Simulation summary

At the PBEsol level, ordered NiGe0.4Si0.6 (space group C2/m) shows a computed band gap of 0.00 eV.
According to PBE, Al2O5Sn (space group Cmcm) (+0.8% biaxial strain parallel to (001)) has a computed band gap of 3.25 eV.
At the HSE06 level, ordered Al0.5Ga0.5As (space group Pmc2_1) shows a computed band gap of 1.78 eV.
At the r2SCAN level, O9Pb3TiZr2 (space group Pm) shows a computed band gap of 3.00 eV.
According to WC, ordered Hg0.5Zn0.5S (space group R3m) has a computed band gap of 0.32 eV.
According to PBE, CoMoNbRu (space group Pmmm) (-1.2% biaxial strain parallel to (001)) has a computed band gap of 0.00 eV.
At the LDA level, B2 CoFe (space group Pm-3m) (1.5 GPa) shows a computed band gap of 0.00 eV. Experimentally, CoFe (phase not stated) at ambient pressure has a band gap of 0 eV (metallic, no gap).
According to LDA, cubic CsPbF3 (space group Pm-3m) (+1.5% biaxial strain in the (001) plane, other dimensions held) has a computed band gap of 2.64 eV.
According to PBE, hcp cobalt metal (space group P6_3/mmc) (-1% biaxial strain parallel to (0001)) has a computed band gap of 0.00 eV. When unstrained Co (P63/mmc) is measured, the band gap is 0 eV (a metal, no gap).
At the GLLB-SC level, chalcopyrite MgSb2Si shows a computed band gap of 1.62 eV.
At the PBE level, BiO3Ru (space group R3c) (-1.5% strain applied along the [0001] axis) shows a computed band gap of 0.00 eV.
According to SCAN, magnesium silicon nitride (space group R3m) (+3% biaxial (0001) strain at constant perpendicular cell length) has a computed band gap of 1.71 eV. When unstrained MgSiN2 (Pna21) is measured, the band gap is 5.6 eV (X-ray emission and absorption).